First-principles data

PW91 run on KScTi2O6 (Amm2, #38) finished: calculated VBM–CBM gap = 2.46 eV
DFT (PBEsol) run on CrNbSe4 (Cmmm) finished: ΔEf = -0.49 eV per atom
DFT (PBEsol) run on Ti4NbN5 (C2/m, #12), (010)-plane biaxial strain: +2% finished: calculated VBM–CBM gap = 0.00 eV
DFT (PBEsol) run on LiScAs2O7 (C2), +2.4% uniaxial strain along [100] finished: volume per atom = 12.7 Å³/atom
SCAN run on AgBC (P6_3/mmc, #194) (remark: doubtful: it includes the strain energy of another functional's geometry) finished: ΔEf = 0.29 eV per atom
DFT-LDA run on ordered GaSe0.25S0.75, freestanding sheet, +1.6% in-plane uniaxial strain perpendicular to the shortest lattice vector, other dimensions fixed finished: calculated VBM–CBM gap = 2.18 eV
DFT-LDA run on Ni2OSBr2 (Pmm2, #25), under 1.5 GPa finished: magnetization M = 0.07 μ_B/atom
DFT (r2SCAN) run on Li2WO3 (C2/c), on the lattice of Li2CrO3 finished: near-Fermi-level density of states (DOS, window half-width ≈ 0.4 eV) = 0.207 states/eV per atom
DFT-LDA run on KCoO2 (Cmme, #67), (001)-plane biaxial strain: +1% finished: magnetization M = 0.00 μ_B/atom
SCAN run on ordered ZnSe0.5S0.5 (P-4m2, #115), (001)-plane biaxial strain: +2% finished: ΔE vs. the undeformed cell = 5.256 meV per atom, ⟨σ∥⟩ (tension positive) = 1.771 GPa
r2SCAN+D3(BJ) run on TaW3S8 (Pmm2, #25), under 8 GPa finished: volume per atom = 16.5 Å³/atom
hybrid DFT (HSE06) run on ordered CsSnCl1.5Br1.5 (Pmm2, #25), (001)-plane biaxial strain: -2.4% finished: calculated smallest direct gap = 1.054 eV [measured: unstrained CsSnCl1.5Br1.5 (alloy, Pm-3m): band gap 2.26 eV (diffuse reflectance)]
DFT (PBEsol) run on ordered Ba0.5Sr0.5ZrO3 (Imm2, #44), (010)-plane biaxial strain: -1% finished: longest Ba–X distance (X = first-shell neighbor) = 3.187 angstrom, lattice strain Δd/d0 of the (010) planes = 0.597 %
DFT (PBE) run on ordered Cd0.5Zn0.5Se0.5Te0.5 (Pmm2, #25), (100)-plane biaxial strain: -1.6% finished: calculated VBM–CBM gap = 0.64 eV
DFT (PBE) run on IrCu (P4/mmm, #123) finished: θD from elastic constants = 300.1 K
DFT-LDA run on Sn2GeC (P-4m2, #115), under 2 GPa finished: volume per atom = 21.1 Å³/atom